[vdW-DF3-opt1] LaRu₂Ga₂B in P4/mmm, tetragonal: density of states within about 0.2 eV of the Fermi level = 0.282 states/eV per atom
[DFT-LDA] In₃AlPSb₃ in P3m1, trigonal, in the In₃AlPAs₃ lattice: density of states within about 0.2 eV of the Fermi level = 0.123 states/eV per atom
[rev-vdW-DF2] HfAg5 in P4/mmm: density of states within about 0.2 eV of the Fermi level = 0.525 states/eV per atom
[BEEF-vdW] Hf₂Mo₂C₃ in I4/mmm, tetragonal: density of states within about 0.2 eV of the Fermi level = 0.499 states/eV per atom
[hybrid DFT (HSE06)] LuInOS in Cmme, orthorhombic: density of states within about 0.2 eV of the Fermi level = 0.162 states/eV per atom
[DFT (PBEsol)] WMo5Al2 in P-4m2: density of states within about 0.2 eV of the Fermi level = 0.439 states/eV per atom, shear modulus (Hill average) = 134.3 GPa, Young's modulus (Hill average) = 340.6 GPa, elastic constant C11 = 470.3 GPa, elastic constant C12 = 134.3 GPa, elastic constant C13 = 127.7 GPa
[DFT (PBEsol)] RbO₂F₂ in C2/m, monoclinic: density of states within about 0.2 eV of the Fermi level = 0.858 states/eV per atom
[WC] MgHf₃N₄ in Pm3̄m, cubic: density of states within about 0.2 eV of the Fermi level = 0.150 states/eV per atom
[SG4] TaV₂ in Cmcm, orthorhombic: density of states within about 0.2 eV of the Fermi level = 1.605 states/eV per atom
[DFT (r2SCAN)] AlB2-type ScB₂, under uniaxial strain of +3% in the [0001] direction: density of states within about 0.2 eV of the Fermi level = 0.301 states/eV per atom, mean Fermi velocity = 6.202 10⁵ m/s, energy relative to the unstrained cell = 10.53 meV/atom, uniaxial stress, positive in tension = 10.85 GPa
[AM05+SOC] Ag₂Cu₃ in R3̄m, rhombohedral: density of states within about 0.2 eV of the Fermi level = 0.281 states/eV per atom
[DFT (r2SCAN)] FeN₄ in P1̄, triclinic, (001) biaxial strain, ε = -2%: density of states within about 0.2 eV of the Fermi level = 0.177 states/eV per atom, largest spin moment on one atom = 0.000 μB, energy relative to the unstrained cell = 12.49 meV/atom, mean in-plane stress, positive in tension = -13.85 GPa
[DFT-LDA] ScHfNi in P4/nmm, tetragonal, in the YHfNi lattice: density of states within about 0.2 eV of the Fermi level = 1.083 states/eV per atom
[hybrid DFT (HSE06)] TiRu₂P₂ in I4/mmm, tetragonal: density of states within about 0.2 eV of the Fermi level = 0.397 states/eV per atom
[DFT (PBEsol)] Ti4GeC2P in P-6m2 (remark: doubtful: the average over energy may be far from the value at the Fermi level itself, and can even change the other way): density of states within about 0.2 eV of the Fermi level = 0.382 states/eV per atom
[LDA (VWN)] L21 Co₂FeAl, (001)-plane biaxial strain: -3%, cell clamped out of plane: density of states within about 0.2 eV of the Fermi level = 0.451 states/eV per atom, mean Fermi velocity = 4.095 10⁵ m/s, spin polarisation near the Fermi level = -2.60 %, largest spin moment on one atom = 2.583 μB [observed: CoFe0.5Al0.5 (Pm-3m): ordered moment 2.68 μB (film, 10 nm, for Fe, 300 K, XMCD sum rules)]